Computed values

Calculations on a neutral V vacancy in AgVF6 (P42/mcm) (32-atom cell) with r²SCAN yield a net spin magnetization integrated over the cell of 1 μ_B and a highest spin magnetic moment among all atomic sites of 0.358 μ_B.
With MACE-MPA-0 (machine-learned potential), we obtain for Fe2CoNi (Pmmm) a compression modulus of 147 GPa.
With HSE, we obtain for a substitutional S impurity at the N site (site 1 of 2) in Sc<sub>4</sub>GaN<sub>3</sub> (No. 194) (4.17% S) a near-Fermi-level density of states (DOS, window half-width ≈ 0.4 eV) of 0.180 states/eV per atom.
With GGA-PBEsol, we obtain for a neutral Au-site vacancy in Sc<sub>4</sub>AuSe<sub>3</sub> (No. 13) (32-atom cell) a near-Fermi-level density of states (DOS, window half-width ≈ 0.4 eV) of 0.582 states/eV per atom.
Calculations on the (311) surface of L12 Pt3Sn (Pm-3m) (3.6 Å film) with r²SCAN yield an E<sub>surf</sub> of 1.54 J/m².
Calculations on a (11-20)-oriented surface of VTi<sub>3</sub>C<sub>3</sub>N (No. 160) (7.5 Å film) with r²SCAN yield an average nearest-neighbor distance ⟨d<sub>NN</sub>⟩ of 2.028 Å, a z<sub>max</sub> − z<sub>min</sub> of the slab's atomic positions of 6.102 Å and a min. internuclear distance of 1.905 Å.
Calculations on a (110)-oriented surface of HfO<sub>2</sub> (No. 29) (3.6 Å film) with GGA-PBEsol yield an IP of 6.39 eV.
Calculations on Li<sub>2</sub>AlGaSe<sub>4</sub> (No. 7) with r²SCAN yield a hole eff. mass (directional harmonic avg.) of 0.547 m₀.
With HSEsol, we obtain for the (010) surface of Ag2GeS3 (Cc) (12.1 Å film) (remark: doubtful: it includes the strain energy of another functional's geometry) an E<sub>surf</sub> of 0.40 J/m².
Calculations on a neutral Te-on-Ge antisite (site 1 of 3) in ordered Sn<sub>0.5</sub>Ge<sub>0.5</sub>Te (No. 5) (36-atom cell, from the pure elements) with SevenNet-0 (machine-learned potential) yield a formation energy E<sub>f</sub> of 0.46 eV.
With PET-OMAD-S (machine-learned potential), we obtain for PtAg<sub>5</sub> (No. 189) a lowest optical-branch frequency at the BZ center (negative for an imaginary mode) of 73.85 cm^-1.
Calculations on a (100)-oriented surface of In<sub>8</sub>Sn<sub>3</sub> (No. 12) (5.1 Å film) with GAM yield a work function of 3.97 eV.
Calculations on Pd<sub>2</sub>CuIn (No. 123) with HSE yield a near-Fermi-level density of states (DOS, window half-width ≈ 0.4 eV) of 0.203 states/eV per atom.
With r²SCAN, we obtain for Ni<sub>4</sub>Pd<sub>2</sub>InSn (No. 38) (remark: doubtful) a mixing enthalpy with respect to P-6m2 Ni<sub>6</sub>InSn and P-6m2 Pd<sub>6</sub>InSn of 38.27 meV/atom.
Calculations on Ba3SrPo4 (Pm-3m) with PET-MAD-S 1.6 (machine-learned potential) yield an average volume per atom of 44.3 Å³/atom.
With SG4, we obtain for a neutral Se-site vacancy in Zr<sub>3</sub>Ti<sub>3</sub>CoSe<sub>2</sub> (No. 157) (27-atom cell) a near-Fermi-level density of states (DOS, window half-width ≈ 0.4 eV) of 1.001 states/eV per atom.
Calculations on a neutral W vacancy (site 2 of 3) in Ta2NbW5 (Pmm2) (32-atom cell) with SOGGA yield a near-Fermi-level density of states (DOS, window half-width ≈ 0.4 eV) of 0.853 states/eV per atom.
With HSE12s, we obtain for a (101)-oriented surface of W<sub>3</sub>RuIr<sub>2</sub> (No. 123) (10.7 Å film) (remark: doubtful: it includes the strain energy of another functional's geometry) an E<sub>surf</sub> of 3.64 J/m².
When Bi2Se2Te (alloy, R-3m) is measured, the band gap is 0.25 eV (ARPES at 10-80 K). With DD-r²SCANH, we obtain for skippenite (Bi<sub>2</sub>Se<sub>2</sub>Te) (No. 166) a calculated max. energy gap near E<sub>F</sub> of 1.202 eV and a calculated energy of the lowest unoccupied state relative to the highest occupied state of 1.202 eV.
Calculations on Ga substituting for Zn in PdZnF6 (R-3) (1 in 4) with r²SCAN yield a net spin magnetization integrated over the cell of 1 μ_B and a highest spin magnetic moment among all atomic sites of 0.239 μ_B.
With DFT-LDA, we obtain for a substitutional In impurity at the Zn site (site 1 of 2) in CrZn<sub>6</sub> (No. 139) (1 in 24) (remark: doubtful: it includes the strain energy of another functional's geometry) a substitutional energy of 0.00 eV.
Calculations on Ti<sub>2</sub>Mn<sub>2</sub>VNiAl<sub>2</sub> (No. 115) with GGA-PBEsol (remark: doubtful) yield a total magnetic moment per atom of 0.00 μ_B/atom.
Calculations on a neutral O-site vacancy (next to 1 In, 1 Mo and 1 Sb) in MoIn<sub>2</sub>SbO<sub>8</sub> (No. 65) (24-atom cell, from the pure elements) with DFT-LDA (remark: not the ground state; doubtful: it includes the strain energy of another functional's geometry) yield a formation energy E<sub>f</sub> of 3.33 eV.
Calculations on a (11-20)-oriented surface of PdNi (No. 156) (4.0 Å film) with GGA-PBEsol yield a near-Fermi-level density of states (DOS, window half-width ≈ 0.2 eV) of 1.611 states/eV per atom, a near-E<sub>F</sub> spin polarization of -64.09 % and a highest spin magnetic moment among all atomic sites of 0.947 μ_B.
Calculations on the (110) surface of MgZnS2 (Pmn21) (10.1 Å film) with HSE yield a calculated bandgap energy of 3.87 eV.
Calculations on a neutral Sn-on-Ge antisite (site 4 of 5) in SnGe<sub>7</sub>Se<sub>7</sub>Te (No. 25) (32-atom cell) with DFT-LDA yield a calculated energy of the lowest unoccupied state relative to the highest occupied state of 0.000 eV.
With r²SCAN, we obtain for a neutral Ni-site vacancy in Co<sub>4</sub>NiCu<sub>3</sub> (No. 166) (32-atom cell, from the pure elements) a formation energy E<sub>f</sub> of 1.37 eV.
Calculations on Sb<sub>2</sub>H<sub>8</sub>IBr (No. 99) with r²SCAN+D3(BJ) yield an effective mass of electrons of 0.53 m₀.
With PET-OMat-S (machine-learned potential), we obtain for a neutral Pt vacancy (next to 6 Se) in Pt2Se3 (C2/m) (30-atom cell, Se-rich) (remark: doubtful: it includes the strain energy of another functional's geometry) a formation energy E<sub>f</sub> of 2.19 eV.
With r²SCAN, we obtain for LaAuAl<sub>3</sub>Ga<sub>3</sub> (No. 99) a near-Fermi-level density of states (DOS, window half-width ≈ 0.4 eV) of 0.243 states/eV per atom and a mixing enthalpy with respect to P4/mmm LaAuGa<sub>6</sub> and P4/mmm LaAuAl<sub>6</sub> of -31.32 meV/atom.
Calculations on a (11-20)-oriented surface of Mg<sub>6</sub>Pd<sub>2</sub>Cu (No. 164) (4.6 Å film) with HSE12s yield a work function of 3.41 eV.
Calculations on a substitutional vanadium impurity at the Hf site in Hf<sub>2</sub>Ti<sub>3</sub>Si<sub>4</sub> (No. 14) (1 in 8) with r²SCAN yield a lattice parameter along the a axis of 6.756 Å, a b of 6.747 Å, a lattice constant c of 6.566 Å, an avg. dopant–NN distance (7 neighbors) of 2.742 Å and a change in average atomic volume of -1.159 %.